DFT (r2SCAN) gives CaIrGa (space group Pnma) a total magnetic moment per atom of 0.0 μB per atom.
DFT (r2SCAN) gives SrLu2Se4 (space group Pnma) a total magnetic moment per atom of 0.0 μB per atom.
DFT (r2SCAN) predicts that LuGa11Si36C36N12 (space group Cm) has an E_f of -0.4 eV atom⁻¹.
DFT (r2SCAN) gives ZrNiSi (space group Pnma) a ρ of 6.63 g/cm³, a formation energy ΔEcp relative to the most competing phases of -37 meV/atom, a cohesive energy of 5.93 eV atom⁻¹ and an electronic DOS g(EF) of 0.16 per eV per atom.
Experiment gives NiSi2 (Fm-3m) a volume of 13.17 Å³/atom (diffraction) and a formation enthalpy of -85.8 kJ/mol. DFT (PBEsol) predicts that CaF2-type NiSi2 (compare: elements) has a V_PBEsol of 13.04 A^3/atom and an energy of formation ΔEf (GGA-PBEsol) of -0.452 eV atom⁻¹.
DFT (r2SCAN) gives Pd4Cu3Si (space group I4/mmm) an E_f of -0.3 eV atom⁻¹.
DFT (r2SCAN) predicts that Ni2TiIn (space group Fm-3m) has an RMS Fermi velocity vF,rms of 3.09 10⁵ m/s, a plasma frequency along the a axis of 3.96 eV, a b-axis plasma energy ħω_p of 3.96 eV and a c-axis plasma frequency of 3.96 eV.
r²SCAN+rVV10 predicts that Mg2Ga2SeS4 (space group P3m1) has a cell volume per atom of 21 A^3/atom.